Computed values

compound; symmetry; method; formation energy from the elements [eV atom⁻¹]; experimental value
Ba3 P4 S16 Tb2; Pbcn; PBE; -1.19; -
LiZnN; F-43m; SCAN; -0.38; formation enthalpy = -137 kJ/mol (powder, high-temperature oxide melt drop solution calorimetry)
antifluorite Li2S; Fm-3m; PET-MAD (a learned potential that was trained on r2SCAN), at its own relaxed structure and not DFT's; -1.51; formation enthalpy = -441.4 kJ/mol (298 K)
Ca3 Fe2 O12 Si3; Ia-3d; PBE+U; -2.90; formation enthalpy = -5763.3 kJ/mol (andradite, 298 K, calorimetry and phase equilibria)
Nb2CAs MAX phase; P63/mmc; PBE+D3; -0.72; -
C14 LaOs2; -; PET-MAD (a learned potential that was trained on r2SCAN), at its own relaxed structure and not DFT's; -0.04; -
anti-CdI2-type Ta2C; -; rev-vdW-DF2; -0.64; formation enthalpy = -47.2 kcal/mol (298 K)
K2 O4 S1; Pnma; vdW-DF2; -1.95; formation enthalpy = -1438 kJ/mol